Computed values

Formula	Symmetry	Functional	Volume [Å^3/atom]	measured
quartz (silica)	P3$_2$21	AM05	12.3	volume = 12.56 Å³/atom (298 K, diffraction)
Cd$_3$S$_3$Te$_2$Zn$_2$	P1	PBEsol	25.6	-
ScInGa2O6	R3	LDA	10.5	-
Na4SeSO8	F222	PBE	13.9	-
SrCaSn	Pnma	PET-OMat-S (machine-learned potential)	35.3	volume = 35.12 Å³/atom (diffraction)
MgZnO2	P4/mmm	PBE	10.0	-
CuAu-ordered InGaSb2	P-4m2	LDA	30.7	-
FeMn$_2$Sn	Ama2	SevenNet-l3i5 (machine-learned potential)	14.0	-
orthorhombic dicobalt silicide	-	MACE-MPA-0 (machine-learned potential)	10.6	volume = 10.89 Å³/atom (diffraction)
Cd2SnO4	Fd-3m	BLYP	15.2	Cd2SnO4 (Pbam): volume = 12.51 Å³/atom (diffraction)
AgCr$_2$K$_2$O$_8$Rb	P-3m1	MACE-MPA-0 (machine-learned potential)	17.6	-
α-tin	Fd-3m	PBE	36.5	volume = 34.19 Å³/atom (diffraction)